DFT results

Within PBEsol, AlGe2TaO6 (Fm-3m) is found to have an atomic volume of 11.2 Å^3/atom.

Within rev-vdW-DF2, WS2 (P63mc) is found to have an atomic volume of 17.7 Å^3/atom. When WS2 (R3m) is measured, the volume is 17.74 Å³/atom (diffraction).

Within r2SCAN+rVV10, V$_3$WSeTe$_7$ (Pm, No. 6) is found to have an atomic volume of 24.2 Å^3/atom.

orthorhombic WP was studied in PET-MAD-S 1.6 (machine-learned potential), where its atomic volume equals 14.5 Å^3/atom. Experiment gives it a volume of 14.39 Å³/atom (diffraction).

Nb$_2$HfN$_3$ (I4/mmm, No. 139) (biaxial ε$_∥$ = +1.5%, (110) plane) was studied in r2SCAN, where its atomic volume equals 11.4 Å^3/atom.

hcp Al (P63/mmc) (+1% biaxial strain in the (0001) plane) was studied in PET-OMat-S (machine-learned potential), where its atomic volume equals 16.7 Å^3/atom. As measured, unstrained Al (Fm-3m) has a volume of 16.60 Å³/atom (diffraction).

Within MACE-MPA-0 (machine-learned potential), Ta$_2$ScYO$_8$ (C2, No. 5) (biaxial ε$_∥$ = +0.5%, (001) plane) is found to have an atomic volume of 12.1 Å^3/atom.

Within PBEsol, D019 Al$_3$Y (P6$_3$/mmc, No. 194) is found to have an atomic volume of 19.2 Å^3/atom.

Hf3Ta3Al6C10 (P3m1) (at 10 GPa) was studied in PBE, where its atomic volume equals 11.1 Å^3/atom.

Within LDA, Al$_2$PbCuS$_5$ (P3m1, No. 156) is found to have an atomic volume of 17.7 Å^3/atom.

Be$_3$Cd$_3$S$_5$Te (P3m1, No. 156) was studied in PBEsol, where its atomic volume equals 20.4 Å^3/atom.

Within PBEsol, In$_4$NPAs$_2$ (Cm, No. 8) (biaxial ε$_∥$ = +1.6%, (001) plane) is found to have an atomic volume of 24.2 Å^3/atom.